{"compound": "In3GaPAs3", "space_group": "#25", "system": "under uniaxial strain of -1.5% in the [100] direction", "method": "DFT (PBEsol)", "volume per atom [Å³/atom]": 25.9}
{"compound": "Mo4SeTe7", "space_group": "P3m1", "method": "rev-vdW-DF2", "volume per atom [Å³/atom]": 24.7}
{"compound": "BaSrBi", "space_group": "#44", "method": "MACE-MPA-0 (machine-learned potential)", "volume per atom [Å³/atom]": 42.6}
{"compound": "CuS", "space_group": "Fm-3m", "observed": "CuS (P63/mmc): volume = 17.04 Å³/atom (diffraction)", "method": "DFT (PBE)", "volume per atom [Å³/atom]": 14.7}
{"compound": "ZrSiO4", "space_group": "#166", "observed": "ZrSiO4 (I41/amd): volume = 10.88 Å³/atom (diffraction)", "method": "DFT (PBE)", "volume per atom [Å³/atom]": 22.9}
{"compound": "MgHgCu3S5", "space_group": "#160", "method": "DFT (PBEsol)", "volume per atom [Å³/atom]": 19.3}
{"compound": "Lu2Si2O7", "space_group": "#12", "system": "ε_biax = +2% in the (001) plane", "observed": "unstrained Lu2Si2O7 (C2/m): volume = 12.51 Å³/atom (293 K, diffraction)", "method": "SevenNet-l3i5 (machine-learned potential)", "volume per atom [Å³/atom]": 12.9}
{"compound": "SiGe5N8", "space_group": "#6", "method": "r2SCAN meta-GGA", "volume per atom [Å³/atom]": 12.0}
{"compound": "W2S3Se", "space_group": "#26", "method": "GFN1-xTB (tight binding)", "volume per atom [Å³/atom]": 17.4}
{"compound": "InSb", "observed": "volume = 33.98 Å³/atom (diffraction)", "method": "r2SCAN meta-GGA", "volume per atom [Å³/atom]": 35.3}
{"compound": "rutile CrO2", "space_group": "P42/mnm", "observed": "volume = 9.50 Å³/atom (diffraction)", "method": "CHGNet 0.3.0 (machine-learned potential)", "volume per atom [Å³/atom]": 10.1}
{"compound": "B20 MnSi", "system": "under uniaxial strain of +1.2% in the [110] direction", "observed": "unstrained MnSi (P213): volume = 11.82 Å³/atom (diffraction)", "method": "DFT (PBEsol)", "volume per atom [Å³/atom]": 11.3}
{"compound": "Cu3Sn", "space_group": "P63/mmc", "observed": "Cu3Sn (Cmcm): volume = 14.29 Å³/atom (293 K, diffraction)", "method": "PET-OMat-S (machine-learned potential)", "volume per atom [Å³/atom]": 14.5}
{"compound": "HfZrS4", "space_group": "#88", "method": "DFT (PBE)", "volume per atom [Å³/atom]": 20.9}
{"compound": "SiSn", "space_group": "P63mc", "method": "GFN1-xTB (tight binding)", "volume per atom [Å³/atom]": 27.5}
{"compound": "TiCo6Pb3Si3", "space_group": "#156", "method": "PET-OMat-S (machine-learned potential)", "volume per atom [Å³/atom]": 14.7}
{"compound": "Pb3HfZr2S9", "space_group": "#65", "method": "r2SCAN meta-GGA", "volume per atom [Å³/atom]": 25.2}
{"compound": "Cr4Bi2O9F2", "space_group": "#12", "method": "PBE+U", "volume per atom [Å³/atom]": 12.2}
{"compound": "PbSnTe2", "space_group": "P4/mmm", "system": "+1.6% uniaxial strain along [001]", "method": "DFT (PBEsol)", "volume per atom [Å³/atom]": 32.8}
{"compound": "TiReSe3Te", "space_group": "P3m1", "system": "at 6 GPa", "method": "r²SCAN+rVV10", "volume per atom [Å³/atom]": 20.6}
{"compound": "Ca2HfZrO6", "space_group": "#123", "method": "SevenNet-0 (machine-learned potential)", "volume per atom [Å³/atom]": 14.1}
{"compound": "HfTi3O8", "space_group": "#12", "system": "ε_biax = +3.6% in the (001) plane", "method": "DFT (PBEsol)", "volume per atom [Å³/atom]": 11.1}
{"compound": "Fe2SeTe", "space_group": "#187", "system": "under uniaxial strain of -3% in the [1-100] direction", "method": "SevenNet-l3i5 (machine-learned potential)", "volume per atom [Å³/atom]": 16.7}
{"compound": "hexagonal Gd2O3", "observed": "Gd2O3 (Ia-3): volume = 15.80 Å³/atom (293 K, diffraction)", "method": "MACE-MPA-0+D3(BJ) (machine-learned potential)", "volume per atom [Å³/atom]": 14.1}
{"compound": "RhPt2Te6", "space_group": "#12", "method": "vdW-DF-C09", "volume per atom [Å³/atom]": 24.8}
{"compound": "In2PCl", "space_group": "#31", "method": "MACE-MPA-0 (machine-learned potential)", "volume per atom [Å³/atom]": 25.7}
{"compound": "Ca6GaN5", "space_group": "#193", "method": "MACE-MPA-0 (machine-learned potential)", "volume per atom [Å³/atom]": 17.5}
{"compound": "Ge-II", "observed": "Ge (Fd-3m): volume = 22.63 Å³/atom (298 K, diffraction)", "method": "PET-MAD-S 1.6 (machine-learned potential)", "volume per atom [Å³/atom]": 18.7}
{"compound": "Mo3Co", "space_group": "#65", "method": "DFT-LDA", "volume per atom [Å³/atom]": 13.8}
{"compound": "HgZn2O3", "space_group": "#146", "system": "ε_biax = +3.6% in the (0001) plane", "method": "DFT (PBEsol)", "volume per atom [Å³/atom]": 13.9}
{"compound": "bcc Fe", "system": "bcc starting configuration", "observed": "volume = 11.64 Å³/atom (10 K, diffraction)", "method": "DFT (PBEsol)", "volume per atom [Å³/atom]": 10.8}
{"compound": "Ni3Sn2Bi2", "space_group": "#12", "system": "ε_biax = -3% in the (010) plane", "method": "PET-OMat-S (machine-learned potential)", "volume per atom [Å³/atom]": 19.1}